{"formula": "tantalum sulfide (Ta5S8)", "sg": "C2/m", "case": "at 6 GPa", "xc": "r2SCAN+D3(BJ)", "volume [Å³ per atom]": 16.8}
{"formula": "RuNi2Pt2Pd", "sg": "P4/mmm", "case": "+2% biaxial strain in the (001) plane", "xc": "PET-OMat-S (machine-learned potential)", "volume [Å³ per atom]": 13.9}
{"formula": "niobium telluride (NbTe2)", "sg": "P-6m2", "case": "-1% uniaxial strain along [1-100]", "xc": "rVV10", "volume [Å³ per atom]": 27.7, "experiment": "unstrained NbTe2 (C2/m): volume = 26.20 Å³/atom (diffraction)"}
{"formula": "manganese telluride (MnTe2)", "sg": "Cmce", "xc": "r2SCAN+rVV10", "volume [Å³ per atom]": 27.0, "experiment": "MnTe2 (Pa-3): volume = 27.89 Å³/atom (diffraction)"}
{"formula": "AuInSn intermetallic", "sg": "R3m", "xc": "DFT (PBEsol)", "volume [Å³ per atom]": 23.4}
{"formula": "D019 Fe3Ga", "sg": "P63/mmc", "case": "-1% uniaxial strain along [0001]", "xc": "DFT (LDA)", "volume [Å³ per atom]": 11.0, "experiment": "unstrained Fe3Ga (Pm-3m): volume = 12.67 Å³/atom (diffraction)"}
{"formula": "Au3AgIn5", "sg": "I-4m2", "xc": "MS2", "volume [Å³ per atom]": 22.4}
{"formula": "Ba5SrLa2In8", "sg": "I4/mmm", "xc": "HSE12", "volume [Å³ per atom]": 36.1}